{"formula": "Sn₂CuIn", "sg": "P4/mmm", "xc": "DFT-PBEsol", "cell volume per atom [Å^3/atom]": 22.2}
{"formula": "Pd2PtIn3", "sg": "P-3m1", "xc": "BEEF-vdW", "cell volume per atom [Å^3/atom]": 18.6}
{"formula": "ScZn2In", "sg": "P4/mmm", "xc": "optB86b-vdW", "cell volume per atom [Å^3/atom]": 18.3}
{"formula": "Mg₃Zn₂Cu", "sg": "Cmmm", "xc": "PET-OMat-S (machine-learned potential)", "cell volume per atom [Å^3/atom]": 17.0}
{"formula": "MoSi2-type Ti₂Pd", "sg": "I4/mmm", "case": "(110) in-plane biaxial strain of -1.5%", "xc": "vdW-DF3-opt2", "cell volume per atom [Å^3/atom]": 15.5, "experiment": "unstrained Ti2Pd (I4/mmm): volume = 16.00 Å³/atom (diffraction)"}
{"formula": "PbCd3Se2Te2", "sg": "Cm", "xc": "OFR2", "cell volume per atom [Å^3/atom]": 31.9}
{"formula": "NiGaO₃", "sg": "P6₃/mmc", "xc": "CHGNet 0.3.0 (machine-learned potential)", "cell volume per atom [Å^3/atom]": 10.5}
{"formula": "chalcopyrite CuInS₂", "sg": "I4̄2d", "case": "(100) in-plane biaxial strain of -1%", "xc": "WC", "cell volume per atom [Å^3/atom]": 20.7, "experiment": "unstrained CuInS2 (I-42d): volume = 21.04 Å³/atom (diffraction)"}